formula  space group  measured  functional  remark  volume [Å³/atom]
palladium tin fluoride (PdSnF$_{6}$)  R-3m, #166  -  DFT (PBEsol)  -  12.9
scandium cobalt ruthenium carbide (Sc$_{2}$CoRuC$_{4}$)  P-4m2, #115  -  SevenNet-0 (machine-learned potential)  -  11.0
Ca$_{6}$SiGeO$_{2}$  Fm-3m, #225  -  hybrid DFT (HSE06)  -  21.0
Sb2SeTe2  C2/m  Sb2SeTe2 (R-3m): volume 30.32 Å³/atom (302 K, diffraction)  SevenNet-l3i5+D3(BJ) (machine-learned potential)  -  29.7
NaZnHgGaO$_{4}$  I-4, #82  -  r²SCAN0  -  13.4
francium gold selenide (FrAuSe)  Cmcm, #63  -  r²SCAN+D4  -  37.6
TaMo5  C2/m  -  DFT (r2SCAN)  -  16.0
lead carbonate  R32, #155  PbCO3 (Pnma): volume 13.50 Å³/atom (diffraction)  MACE-MPA-0 (machine-learned potential)  -  15.5
Co-Ni-Cu compound CoNiCu$_{3}$  Cm, #8  -  hybrid DFT (HSE06)  doubtful  11.8
Rb2TeBrCl3I2  Cm  -  DFT (r2SCAN)  -  37.0
lithium magnesium arsenide (LiMgAs)  F-43m, #216  -  DFT (r2SCAN)  -  19.6
zirconium tantalum selenide (Zr$_{3}$TaSe$_{8}$)  C2/m, #12  -  r²SCAN+D3(BJ)  -  24.5
Ta4NbFe  C2/m  -  DFT (PBEsol)  -  16.3
Ba-Sr-Mg compound Ba$_{6}$Sr$_{2}$Mg  Cm, #8  -  DFT (r2SCAN)  -  56.9
VPd2  C2/m  VPd2 (Immm): volume 14.18 Å³/atom (diffraction)  DFT (PBEsol)  doubtful: it relaxed to a cell whose proportions differ from the given one's by over 8%  13.8
1T-NbS2  P-3m1  -  GFN1-xTB (tight binding)  -  15.3
RbSbTe$_{2}$  R3m, #160  -  PET-MAD-S 1.6 (machine-learned potential)  -  38.0
Pd-Au-Ag compound Pd$_{6}$Au$_{2}$Ag  C2/m, #12  -  SevenNet-l3i5 (machine-learned potential)  -  16.3
Ir$_{4}$Sb$_{4}$Te$_{3}$S  R3, #146  -  hybrid DFT (HSE06)  -  21.1
strontium aluminum arsenide (SrAl$_{2}$As$_{2}$)  P6$_{3}$/mmc, #194  -  DFT (PBEsol)  -  24.3
CdHg$_{2}$SeTe$_{2}$  Cmc2$_{1}$, #36  -  DFT (r2SCAN)  -  33.3
Ni-Pd-Cu compound Ni$_{2}$Pd$_{2}$Cu  Cmcm, #63  -  DFT (r2SCAN)  -  12.6
Pb$_{4}$S$_{3}$Te  Fmmm, #69  -  DFT (PBEsol)  -  27.6
Mg$_{2}$CdS$_{2}$Se  Cmc2$_{1}$, #36  -  hybrid DFT (HSE06)  -  24.6